Calculated properties

barium nickel trioxide (BaNiO₃) (No. 186) (-1.5% [112̄0] uniaxial strain) was studied in PET-OMat-S (machine-learned potential), where its V/N equals 13.5 Å³/atom. In experiments on unstrained BaNiO3 (P63mc), the volume is 13.20 Å³/atom (diffraction).
stannic sulfide (SnS₂) (No. 61) (in the unit cell of ZrS₂) was studied in revM06, where its theoretical Eg^dir equals 2.227 eV. As measured, unstrained SnS2 (P-3m1) has a smallest direct gap of 2.88 eV (optical measurement).
4H-zinc monosulfide ([11̄00], [112̄0] shear strain component = +6.75%) was studied in optB88-vdW, where its theoretical Eg^dir equals 1.818 eV. As measured, unstrained ZnS (4H, P63mc) has a band gap of 3.85 eV.
α-beryllium monoxide ((101̄0) plane strained biaxially by +2%, remaining dimensions unchanged) was studied in MN12-SX, where its theoretical Eg^dir equals 9.136 eV. Measurements on unstrained BeO (wurtzite, P63mc) find a band gap of 10.6 eV.
Within r2SCAN, LiMoOsAl (F-43m) is found to have an E_form of -0.34 eV/atom.
the V-Co compound VCo₂ (No. 71) (in the unit cell of WCo₂) was studied in PBEsol, where its magnetization M equals 0.53 Bohr magnetons per atom.
hafnium zirconium titanium nitride (HfZrTi₂N₄) (No. 25) was studied in PBEsol, where its theoretical energy band gap equals 0.00 eV.
the Pd-Cu compound Pd₄Cu₃ (No. 146) was studied in EAM (force field), where its bulk elastic modulus equals 161 GPa.
Within HSE06, stannite Cu2ZnSiS4 (I-42m) (remark: doubtful: the cell isn't fully relaxed) is found to have a CBM effective mass of 0.24 m_e.
Within v2-sregTM, Pb₄Ge₃Sn (No. 8) is found to have an electronic DOS in a window of about ±0.2 eV centered on the Fermi energy of 0.489 states/eV per atom.
Within MACE-MPA-0 (machine-learned potential), the Ti-Au compound TiAu₃ (No. 221) is found to have a bulk elastic modulus of 133 GPa.
Within HSE06, magnesium silver iodide (MgAgI₃) (No. 148) is found to have a theoretical energy band gap of 3.80 eV.